At the PET-MAD-S 1.6+D3(BJ) (machine-learned potential) level, WSeTe [No. 187] shows a bulk elastic modulus of 39 GPa. At the LDA level, InGa<sub>3</sub>N<sub>3</sub>Sb [No. 156] (-2% biaxial strain in the (0001) plane) shows a density of states within about 0.2 eV of the Fermi energy of 0.138 states/eV per atom. At the PBE+U level, Li2TiWO6 [P4/m] shows a cell volume per atom of 10.9 Å³ per atom. When LaSe (Fm-3m) is measured, the bulk modulus is 74 GPa. According to PBE, rock-salt lanthanum monoselenide [No. 225] has a bulk elastic modulus of 69 GPa. According to LDA, TiMo₂ReS₈ [P3m1, No. 156] (remark: doubtful: it includes the strain energy of another functional's geometry) has a formation energy per atom of -1.16 eV per atom. Experimentally, RbCl (Fm-3m) at ambient pressure has a volume of 35.63 Å³/atom (diffraction). At the r2SCAN level, rock-salt rubidium chloride (at 0.5 GPa) shows a cell volume per atom of 35.1 Å³ per atom. Experimentally, FeBr2 (P-3m1) has a saturation moment per atom of 1.416 μB (in a saturating field, 4.2 K, magnetization above the metamagnetic transition at 3.15 T). At the HSE06 level, CdI2-type FeBr2 [P-3m1] shows a net magnetization of 1.33 μ_B/atom. According to r2SCAN+rVV10, R8 elemental silicon has a ΔE (vs. Ia-3 phase) of 8.46 meV atom⁻¹. According to PBE, ordered LiAlSi<sub>0.5</sub>Ge<sub>1.5</sub>O<sub>6</sub> [No. 1] has a distance from germanium to the furthest atom in its first coordination sphere of 1.788 Å. According to LDA, TaHfN<sub>2</sub> [No. 123] has a Fermi-surface average of v<sub>F</sub> of 10.35 10⁵ m/s. When unstrained CoSi2 (cubic, Fm-3m) is measured, the density is 4.95 g/cm³. According to LDA, fluorite-type cobalt disilicide (+2% biaxial strain in the (001) plane) has a volumetric mass density of 5.085 g/cm^3, an average nearest-neighbour interatomic distance of 2.303 Å, a shortest Co nearest-neighbour distance of 2.303 Å, a distance from cobalt to the furthest atom in its first coordination sphere of 2.303 Å and a strain along the (001) plane normal of -2.152 %. In the lab, unstrained IrO2 (P42/mnm) shows a volume of 10.68 Å³/atom (diffraction). At the PET-OMat-S (machine-learned potential) level, iridium(IV) oxide [No. 136] (-0.75% biaxial strain in the (001) plane) shows a cell volume per atom of 10.9 Å³ per atom. At the PET-OMat-S (machine-learned potential) level, ordered GaP<sub>0.2</sub>As<sub>0.8</sub> [No. 82] (-0.75% biaxial strain in the (001) plane) shows a strain energy of 0.847 meV atom⁻¹ and an average in-plane stress (σ<sub>xx</sub> + σ<sub>yy</sub>)/2 (tensile > 0) of -0.797 GPa. When InSb (F-43m) is measured, the highest zone-centre phonon is 184.8 cm⁻¹. According to SevenNet-l3i5 (machine-learned potential), wurtzite indium monoantimonide (remark: without LO-TO splitting) has an ω<sub>max</sub>(Γ) of 156 cm^-1. According to LDA, Li2NbOsS6 [R3] has a volumetric mass density of 4.847 g/cm^3, an average nearest-neighbour interatomic distance of 2.340 Å, a unit-cell parameter a of 6.070 Å, a unit cell dimension c of 15.76 Å and an average S-site bond length (3 nearest neighbors) of 2.366 Å. At the PBE+D3(BJ) level, InB<sub>2</sub>As<sub>3</sub> [No. 187] (at 4 GPa) shows a density of states within about 0.4 eV of the Fermi energy of 0.288 states/eV per atom. At the PET-OMat-S (machine-learned potential) level, lithium manganese(II) phosphate [No. 62] (+1.5% uniaxial strain along [001]) (remark: not the ground state) shows a strain energy of 1.057 meV atom⁻¹ and a σ<sub>uniaxial</sub> (tensile > 0) of 2.007 GPa. At the PBE level, InGaAlN<sub>3</sub> [No. 8] (remark: doubtful) shows a low-frequency dielectric constant of 11.4. At the SevenNet-l3i5 (machine-learned potential) level, Mg<sub>2</sub>Zn<sub>5</sub>S<sub>6</sub>Se [No. 160] shows a formation energy per atom of -0.95 eV per atom. At the PBE+D3(BJ) level, Sn2ZnO3 [P4/nmm] (at 2 GPa) shows a cell volume per atom of 16.4 Å³ per atom. At the PBE level, lithium calcium aluminium fluoride [No. 149] shows a ΔE vs. P-31c order of 1.157 meV atom⁻¹. According to SevenNet-l3i5 (machine-learned potential), ordered AlAs<sub>0.4</sub>Sb<sub>0.6</sub> [No. 119] (+1.5% biaxial strain in the (001) plane) has a strain energy of 2.536 meV atom⁻¹ and an average in-plane stress (σ<sub>xx</sub> + σ<sub>yy</sub>)/2 (tensile > 0) of 0.960 GPa. At the SevenNet-0 (machine-learned potential) level, TaNbO<sub>5</sub> [No. 10] (+0.5% biaxial strain in the (100) plane) shows a strain energy of 0.558 meV atom⁻¹ and an average in-plane stress (σ<sub>xx</sub> + σ<sub>yy</sub>)/2 (tensile > 0) of 1.368 GPa. Experimentally, unstrained MgS (Fm-3m) has a volume of 17.61 Å³/atom (diffraction). According to PBEsol, magnesium monosulfide [No. 186] (+2% biaxial strain in the (0001) plane) has a cell volume per atom of 23.1 Å³ per atom.